Calculated properties

Crystal	Space group	Case	Functional	Result	experimental value
ScAlNAs	R3m, No. 160	-	PET-OMat-S (machine-learned potential)	mean atomic volume 18.1 A^3/atom	-
NaSbTe<sub>2</sub>	R3m, No. 160	-	DFT-PBEsol	lowest optical-branch frequency at the BZ center (negative for an imaginary mode) 84.22 cm-1	-
MoP<sub>2</sub>	C2/m, No. 12	pressurized to 12 GPa	hybrid DFT (HSE06)	calculated electronic band gap 0.00 eV	MoP2 (orthorhombic Cmc21) at ambient pressure: band gap = 0 eV (metallic, no gap)
Y<sub>3</sub>Lu<sub>3</sub>WO<sub>12</sub>	R3, No. 146	-	PET-OMAD-S (machine-learned potential)	shear modulus (VRH average) 63.91 GPa; VRH Young's modulus 165.6 GPa; highest zone-center phonon frequency of the computed cell 780.1 cm-1; mixing enthalpy with respect to R-3 Y<sub>6</sub>WO<sub>12</sub> and R-3 Lu<sub>6</sub>WO<sub>12</sub> 7.270 meV atom⁻¹; Hill-averaged Poisson ratio 0.296; polycrystalline longitudinal sound velocity 5.321 km/s	-